Simulation summary

Formula; Space group; Case; Method; Remark; Result; measured
In2Al2NAs3; Amm2; As(N)⁰, 32-atom cell; r²SCAN; -; density of states within about 0.4 eV of the Fermi energy 0.097 states/eV per atom; -
Ca3Cu7MgZn; R3m; -; HSE; -; cell volume per atom 17.8 Å³/atom; -
NiAs-type titanium monoselenide; P63/mmc; (11-20) surface plane, 6.7 Å film; r2SCAN+SOC; doubtful: it includes the strain energy of another functional's geometry; surface energy σ 0.91 J/m2; -
BeZnS2; P-4m2; Cl(S), 1 in 16; GGA-PBEsol; -; "calculated maximum gap around the Fermi energy 2.618 eV; calculated energy gap between occupied and unoccupied states 0.000 eV"; -
BaAu4As2; C2/m; (100) surface, 12.0 Å film; HISS; -; calculated bandgap 0.00 eV; -
HgZn2SSe2; Cm; (010) surface plane, 6.0 Å film; r²SCAN; -; ionization energy 5.89 eV; -
Sc6RhAs2; P-62m; -; optB86b-vdW; -; density of states within about 0.2 eV of the Fermi energy 1.384 states/eV per atom; -
NbRu3Si2; P4/mmm; Nb(Ru)⁰ (13-fold site), 24-atom cell, from the pure elements; GGA-PBEsol; -; energy of formation 1.35 eV; -
Ge2Bi2Te5; P1; Br(Te) (site 10 of 10), 1 in 20; HSE; -; "calculated maximum gap around the Fermi energy 0.480 eV; calculated energy gap between occupied and unoccupied states 0.000 eV"; -
ZnBr2; I-42d; Ga substituting for Zn, 1 in 10; GGA-PBEsol; -; substitution energy E_sub 1.30 eV; -
Mg2Ir5CoB2; P4/mbm; neutral H interstitial, 40-atom cell; r²SCAN; -; "density of states within about 0.4 eV of the Fermi energy 0.362 states/eV per atom; spin polarisation near the Fermi level -22.66 %; M_tot per cell 11.1 Bohr magnetons; maximum atom-resolved spin moment 2.282 Bohr magnetons"; -
Au5Ag6Ga; -; (001)-oriented slab, about 12 Å thick ({110} on the underlying tetragonal axes), with In for the outermost Ag; r²SCAN; doubtful; vacuum work function 4.25 eV; -
ZrIrCu; Cmcm; (100) surface plane, 8.4 Å film; vdW-DF3-opt1; doubtful: it includes the strain energy of another functional's geometry; surface energy σ 2.25 J/m2; -
HfFe5; F-43m; Al(Fe) (16-fold site), 1 in 20; r²SCAN; -; "lattice parameter a 6.841 Å; average bond length at the dopant site (16 nearest neighbors) 2.870 Å; per-atom volume change ΔV/V0 0.086 %"; -
CoNi2Al4; C2/m; -; GGA-PBEsol; -; density of states within about 0.4 eV of the Fermi energy 0.284 states/eV per atom; -
CaCo2SiP; I4mm; (100) surface plane, 7.6 Å film; r²SCAN; -; density of states within about 0.2 eV of the Fermi energy 0.739 states/eV per atom; -
RuO2 (ruthenium dioxide); C2/m; -; MACE-MPA-0 (machine-learned potential); -; cell volume per atom 11.6 Å³/atom; RuO2 (P42/mnm): volume 10.45 Å³/atom (diffraction)
Au3Al2; Pnma; -; HSE; -; density of states within about 0.4 eV of the Fermi energy 0.191 states/eV per atom; -
Fe7Co; Pmmm; V(Co)⁰, 32-atom cell, Co-rich; PET-OMat-S (machine-learned potential); -; energy of formation 2.17 eV; -
Sr2Pd2Ag; P4/mbm; -; optB88-vdW; -; density of states within about 0.4 eV of the Fermi energy 0.452 states/eV per atom; -
AgCu4Zn8; C2/m; Ag(Cu)⁰, 26-atom cell, from the pure elements; GGA-PBEsol; -; energy of formation 0.57 eV; -
Mg2Y; I41/amd; (001) surface plane, 20.6 Å film; GGA-PBEsol; -; vacuum work function 3.18 eV; -
Ta3Nb2C2N3; P3m1; -; DFT-LDA; -; density of states within about 0.4 eV of the Fermi energy 0.450 states/eV per atom; -
Ga7N3Sb4; R3; -; rMS-RPBEl; -; density of states within about 0.4 eV of the Fermi energy 0.172 states/eV per atom; -